PET-OMat-S (machine-learned potential) gives the lithium zirconium molybdenum oxide Li2ZrMoO6 (R3) (+1.5% shear strain between [11-20] and [0001]) an energy relative to the unstrained structure of 0.390 meV/atom and a shear stress τ of 0.812 GPa.

RPBE predicts that γ-Si3N4 (Fd-3m) (at 4.5 GPa) has a mean atomic volume of 8 A^3/atom. In the lab, Si3N4 (P63/m) at ambient pressure shows a volume of 10.42 Å³/atom (diffraction).

LDA gives antiperovskite SnCo3C (+2.4% biaxial strain in the (001) plane, other dimensions held) an electronic density of states near the Fermi level (within about 0.2 eV) of 0.988 states/eV per atom, a spin polarization P close to the Fermi level of -0.39 % and a largest local spin magnetic moment μ_spin of 0.462 Bohr magnetons.

PBEsol predicts that ordered FeGa0.6Al0.4 (C2/m) has a magnetic moment of 0.9 μB per atom.

PBEsol gives the magnesium cadmium zinc oxide Mg2Cd3Zn3O8 (P3m1) (-1.2% uniaxial strain along [0001]) (remark: doubtful: the gap is so narrow that the bands may be inverted) an orientationally averaged effective hole mass (harmonic average) of 0.606 mₑ.

r2SCAN gives the magnesium hafnium tin oxide Mg2HfSnO6 (R3) a mean atomic volume of 11 A^3/atom.

r2SCAN predicts that B11 TiAg (P4/nmm) (+1.5% biaxial strain in the (001) plane) has an electronic density of states near the Fermi level (within about 0.2 eV) of 0.391 states/eV per atom.

PET-OMat-S (machine-learned potential) predicts that the rubidium potassium vanadium fluoride Rb2KVF6 (Fm-3m) (-3.6% uniaxial strain along [111]) has a mean atomic volume of 18 A^3/atom. As measured, unstrained Rb2KVF6 (Fm-3m) has a volume of 17.36 Å³/atom (diffraction).